First-principles data

We ran GGA-PBE on Ir<sub>2</sub>NiPtSi<sub>4</sub> in #6 (-2.4% (100) biaxial strain) and found that its density of states within about 0.2 eV of the Fermi level is 0.274 states/eV per atom and its mean in-plane stress, positive in tension is -8.091 GPa.
We ran GGA-PBEsol on CoNiV<sub>6</sub> in #200 (+1% uniaxial deformation along [001]) and found that its density of states within about 0.2 eV of the Fermi level is 1.060 states/eV per atom, its energy relative to the unstrained cell is 1.275 meV/atom and its uniaxial stress, positive in tension is 3.498 GPa.
When AlCuPt in #69 is calculated with LDA (remark: doubtful), the density of states within about 0.2 eV of the Fermi level is 0.290 states/eV per atom.
When AlB2-type titanium diboride is calculated with TPSS, the density of states within about 0.2 eV of the Fermi level is 0.134 states/eV per atom.
We ran SCAN on BrNNb in #31 (at the lattice parameters of NbNCl) and found that its density of states within about 0.2 eV of the Fermi level is 0.375 states/eV per atom.
We ran GGA-PBEsol on GaMnNiPt in #216 and found that its density of states within about 0.2 eV of the Fermi level is 0.624 states/eV per atom, its mean Fermi velocity is 4.793 10⁵ m/s, its spin polarisation near the Fermi level is -29.48 % and its largest spin moment on one atom is 3.485 μB.
We ran GGA-PBEsol on FeO<sub>2</sub>SiSr in #123 and found that its density of states within about 0.2 eV of the Fermi level is 0.546 states/eV per atom, its spin polarisation near the Fermi level is -25.49 % and its largest spin moment on one atom is 2.362 μB.
When Cd2PtZn in P4/mmm (-3.6% biaxial strain in the (001) plane, other dimensions held) is calculated with GGA-PBE, the density of states within about 0.2 eV of the Fermi level is 0.327 states/eV per atom and the mean Fermi velocity is 9.836 10⁵ m/s.
In experiments on Sn (I41/amd), the shear modulus is 18 GPa and the Young's modulus is 55 GPa (polycrystal, rolled). We ran PBE+D3 on bct tin in #139 and found that its density of states within about 0.2 eV of the Fermi level is 0.518 states/eV per atom, its mean Fermi velocity is 15.43 10⁵ m/s, its shear modulus (Hill average) is 8.14 GPa, its Young's modulus (Hill average) is 23.11 GPa, its elastic constant C11 is 59.53 GPa and its elastic constant C12 is 42.03 GPa.
We ran GGA-PBE on NbTaCSi in P4/mmm (on the lattice of HfTaCSi) and found that its density of states within about 0.2 eV of the Fermi level is 0.551 states/eV per atom and its mean Fermi velocity is 5.724 10⁵ m/s.
When a 2D sheet of MoReS<sub>2</sub>Se<sub>2</sub> (in-plane ε<sub>xx</sub> = ε<sub>yy</sub> = -0.8%) is calculated with GGA-PBE, the density of states within about 0.2 eV of the Fermi level is 0.487 states/eV per atom, the energy relative to the unstrained cell is 1.255 meV/atom and the mean in-plane stress, positive in tension is -0.861 N/m.
We ran GGA-PBEsol on GeSi<sub>5</sub>W<sub>3</sub> in #42 (under an applied pressure of 7.5 GPa) (remark: doubtful) and found that its density of states within about 0.2 eV of the Fermi level is 0.089 states/eV per atom.